DFT results

crystal, space group, system, method, remark, calculated band gap [eV], expt.
Ge2SiC, P-4m2, +0.75% axial strain in the [110] direction, TASK, -, 0.00, -
CsKH2S2, Pm, +2% biaxial strain parallel to (100), evGW@r2SCAN, -, 6.34, -
chalcopyrite copper aluminum disulfide, I-42d, -, rev-vdW-DF2, -, 1.77, band gap = 3.5 eV (chalcopyrite)
SrAu2SiSSe3, P1, -, evGW@r2SCAN, -, 2.35, -
intermetallic NiAu, P4/nmm, at 2 gigapascals, PBEsol, -, 0.00, -
Mg2Rh3In, Cmmm, -, BEEF-vdW, -, 0.00, -
ordered Sc0.25Al0.75N, R3m, +0.75% biaxial strain parallel to (0001), HSE06, -, 4.20, -
Ba2AuCuAs2 (barium gold copper arsenide), Amm2, -, optB86b-vdW, -, 0.00, -
MgSc2Cd, P4/mmm, -, HSE06, -, 0.00, -
CuPN2, I-42d, -, LDA, -, 1.85, -
Ag4S3O3, P1, +2% biaxial strain parallel to (100), GW (G0W0@HSE06), doubtful, 0.86, -
Ga2S2Te, I41md, -3% axial strain in the [100] direction, HSE06, -, 2.93, -
TiRu2, Fd-3m, -, WC, -, 0.00, -
Ga7P3As2Sb2, R3m, -, B3LYP, -, 0.51, -
intermetallic RuPtGa2, Fm-3m, -, vdW-DF-C09, -, 0.00, -
intermetallic PtAl5, P-3m1, lattice parameters set to NiAl5 values, WC, -, 0.00, -
Si3GeSn2, P3m1, -, vdW-DF3-opt2, -, 0.00, -
Ca4Zn2SbAsBi2, Cm, -, optB88-vdW, -, 0.25, -
RbAuSeTe2, C2/c, -, HSE06, -, 1.19, -
β-platinum dioxide, -, -4.5% axial strain in the [001] direction, HSE06, -, 2.00, "PtO2 (P-3m1): band gap = 1.3 eV (film, optical)"
Cd2Hg2ZnS5, I-4m2, -1.5% biaxial strain in the (001) plane, PBEsol0, -, 2.07, -
Sn3S2Se4, P3m1, -, sX-LDA, -, 1.05, -
Sr4SnTe5 (strontium tin telluride), I4/mmm, -0.75% axial strain in the [001] direction, evGW0@PBEsol, -, 1.28, -
Ru5Ge, P-3m1, -, WC, -, 0.00, -